Simulation summary

[optB88-vdW] WSSe in P-6m2, #187, +1% biaxial strain in the (0001) plane, other dimensions held: calculated smallest direct gap = 0.696 eV; vs observed: WSSe (alloy, P63/mmc): optical gap = 1.77 eV (1 layer, micro-photoluminescence peak)
[HSE06] Mg2PbZnTe4 in Cm: calculated smallest direct gap = 2.208 eV, hole mass (harmonic mean over directions) = 0.529 m_e
[DSH] SnSeO5 in C2/c, #15: calculated smallest direct gap = 5.391 eV, median energy of the optical transitions = 12.89 eV
[HSE06@PBE] ZnS in P63mc, +3% biaxial strain in the (0001) plane, other dimensions held: calculated smallest direct gap = 2.913 eV; vs observed: unstrained ZnS (β, F-43m): band gap = 3.6 eV (0 K)
[LAK] SrSnZr2O6 (strontium tin zirconium oxide) in R3, #146, at 16 GPa: calculated smallest direct gap = 3.263 eV
[r2SCAN] MgBePb4S6 (magnesium beryllium lead sulfide) in Cm, #8: calculated smallest direct gap = 2.304 eV
[HSE06] ScGaAl2N4 (scandium gallium aluminum nitride) in C2/m, #12: calculated smallest direct gap = 3.376 eV
[evGW0@PBEsol] Cs2KYBr6 (cesium potassium yttrium bromide) in Fm-3m, #225, +2.4% biaxial strain in the (001) plane: calculated smallest direct gap = 6.743 eV
[HSE06] Cs2MgIBr3 in Immm, #71, at 1.5 GPa: calculated smallest direct gap = 4.883 eV, median energy of the optical transitions = 9.481 eV
[r2SCAN] In3Ga2As5 (indium gallium arsenide) in C2, #5, +2.4% biaxial strain in the (100) plane (remark: doubtful: the gap is so narrow that the bands may be crossed or inverted): calculated smallest direct gap = 0.027 eV
[HSE06@PBE] Hf2GeSiO8 in I-4, #82, +1.5% biaxial strain in the (001) plane: calculated smallest direct gap = 6.473 eV
[TASK] C14H8Hg2I4S6 in P-1, +2.25% biaxial strain in the (001) plane: calculated smallest direct gap = 2.477 eV
[HSEsol] ZnAlSbS in R3m: calculated smallest direct gap = 0.526 eV
[PBEsol] NaLiBeGeSe4 in I-4, #82, +1% uniaxial strain along [001], other dimensions held: calculated smallest direct gap = 2.268 eV
[HSE06+D3(BJ)] C8H14O4 in P1, #1, at 1.5 GPa: calculated smallest direct gap = 6.891 eV, hole mass (harmonic mean over directions) = 2.590 m_e
[PBEsol] NaLaRuH6 (sodium lanthanum ruthenium hydride) in F-43m, #216: calculated smallest direct gap = 2.382 eV
[HSE06] Cs3RbOI2 in Immm, #71, on the lattice of Cs3RbOBr2: calculated smallest direct gap = 2.050 eV
[SOGGA] SrHgF4 (strontium mercury fluoride) in Cmcm, #63: calculated smallest direct gap = 1.558 eV
[DD-r2SCANH] CB4Cl6O in R3m, #160: calculated smallest direct gap = 7.630 eV
[TPSSh] BeAs2 (beryllium arsenide) in C2/c, #15, -1.6% biaxial strain in the (001) plane: calculated smallest direct gap = 0.980 eV
[HSE06+D3] C4H4Cl2HgN2O in P21/c, #14, at 3 GPa: calculated smallest direct gap = 4.228 eV, hole mass (harmonic mean over directions) = 6.181 m_e
[HSE06+D3(BJ)] C5H10N2Te2 in C2/c, #15: calculated smallest direct gap = 2.164 eV, hole mass (harmonic mean over directions) = 0.914 m_e
[r2SCAN] MgCdHg2Te4 in R3m: calculated smallest direct gap = 0.320 eV
[r2SCAN] PtZr3S6Se2 in R-3m, #166, +1.6% uniaxial strain along [0001]: calculated smallest direct gap = 0.789 eV
[HSEsol] Sn3AsO4F3 in P1, #1, on the lattice of Ge3AsO4F3: calculated smallest direct gap = 4.182 eV
[LAK] MoO3 in Cmcm, +1% uniaxial strain along [010]: calculated smallest direct gap = 1.387 eV; vs observed: MoO3 (orthorhombic alpha-MoO3, Pnma): smallest direct gap = 3.2 eV (nanostructure, diffuse reflectance spectroscopy)
[LDA] RbGaHf2O6 in P4/mmm: calculated smallest direct gap = 1.770 eV
[HSE06] SnZrO3 (tin zirconium oxide) in Amm2, #38: calculated smallest direct gap = 3.430 eV, hole mass (harmonic mean over directions) = 0.548 m_e
[rVV10] Rb2LiPF6 in Fm-3m, #225: calculated smallest direct gap = 4.326 eV
[BLYP] NaInHfF6 (sodium indium hafnium fluoride) in P312, #149, +2% biaxial strain in the (10-10) plane: calculated smallest direct gap = 4.705 eV
[HSE06+D3(BJ)] C2F6Te in P21/m, #11: calculated smallest direct gap = 3.473 eV
[HSEsol] Na2ScInCl6 (sodium scandium indium chloride) in R3, #146, +2.25% uniaxial strain along [1-100]: calculated smallest direct gap = 3.676 eV